r2SCAN+SOC run on IrTe5 (C2/m) (remark: doubtful: it includes the strain energy of another functional's geometry) finished: formation energy from the elements = -0.11 eV/atom
HSE12s run on CdSn2I6 (C2/m), sheet, 2 layers finished: calculated direct gap Eg,dir = 2.733 eV
r2SCAN run on Ca2LaRh (Cmcm), (110) surface, 7.5 Å film finished: WF = 2.79 eV
HSE06 run on Y3GeC(100) (Cmcm), 7.4 Å thick layer finished: density of states within about 0.4 eV of the Fermi energy = 0.408 states/eV per atom
PBEsol run on SrPtAuSn2, (100) slab, ~9 Å thick, indexed on the ordered crystal's axes, outermost Sn replaced by Pb finished: mean distance to the closest neighbouring atom = 2.788 Å, height difference Δz between the highest and lowest atoms = 8.411 Å, nearest-neighbor distance between a substituted site and the rest of the film = 2.738 Å
PBEsol run on SrCa2In2Ge(010) (Cmcm), 5.8 Å thick layer finished: WF = 2.83 eV
HSE12s run on Ba4GeP (P4/mmm), point defect C_P, 1 of 4 replaced finished: density of states within about 0.4 eV of the Fermi energy = 0.446 states/eV per atom
r2SCAN run on Pt5SiBi (P4/mmm), neutral Bi-on-Pt antisite (11-fold site), 28-atom cell finished: greatest distance moved by any host atom = 0.343 Å
HSE06 run on bismuth indate(010) (Pna21), 5.6 Å thick layer finished: IP = 5.98 eV
HSE06 run on Rh3NiZn4 (P4/mmm), point defect Ag_Rh (8-fold site), 1 of 12 replaced (remark: doubtful: it includes the strain energy of another functional's geometry) finished: energy of substitution = 0.35 eV
r2SCAN run on ScSnO2(11-20) (R-3m), 6.4 Å thick layer finished: IP = 3.84 eV
vdW-DF-cx run on CoCu2Al3(11-20) (P3m1), 4.1 Å thick layer finished: density of states within about 0.2 eV of the Fermi energy = 0.708 states/eV per atom, spin polarization P close to the Fermi level = -34.95 %, largest local magnetic moment (spin contribution) = 1.425 μB
HSEsol run on L12 PdCu3 (Pm-3m), Au substituting for Cu, 8.33% Au finished: density of states within about 0.4 eV of the Fermi energy = 0.235 states/eV per atom
HSEsol run on MgScNiCu(110) (F-43m), 6.6 Å thick layer finished: density of states within about 0.2 eV of the Fermi energy = 0.610 states/eV per atom
HSE03 run on IrCo2Ni (P-6m2), (11-20) surface, 6.5 Å film finished: calculated band-gap energy = 0.00 eV
r2SCAN+D3(BJ) run on In2Ga2Se5Te (Cm), two-dimensional (2D) nanosheet, 2-layer finished: cleavage energy = 0.32 J/m²
PBEsol run on Au3Ag3Ga (P63/m) finished: density of states within about 0.4 eV of the Fermi energy = 0.281 states/eV per atom
r2SCAN+D3(BJ)-ATM+SOC run on SrYAgSe3 (Cmcm), point defect Br_Se (5-fold site), 1 of 18 replaced (remark: doubtful: it includes the strain energy of another functional's geometry) finished: energy of substitution = 0.81 eV
HLE17 run on CoAlCl6 (C2) finished: calculated band-gap energy = 1.78 eV
PBEsol run on LiMgPdSn-type CrFeCoGe(110), 4.0 Å thick layer (remark: doubtful) finished: surface energy = 2.14 J/m²
rev-vdW-DF2 run on Rb5H3Cl2 (C2/m), point defect v_Rb[0] (12-fold site), 30-site supercell, all Δμ = 0 relative to the elemental phases (remark: doubtful: it includes the strain energy of another functional's geometry) finished: E_form = 2.90 eV
r2SCAN+rVV10 run on Sr2CrN3 (P-1) finished: cell volume per atom = 15.4 Å^3/atom; vs experimental value: volume = 15.60 Å³/atom (173 K, diffraction)
HSE12s run on Rh2NiAl3 (P4/mmm), point defect v_Al[0] (14-fold site), 24 atoms/cell finished: density of states within about 0.4 eV of the Fermi energy = 0.221 states/eV per atom
EV93 run on BaScSn (P4/nmm) finished: density of states within about 0.2 eV of the Fermi energy = 1.208 states/eV per atom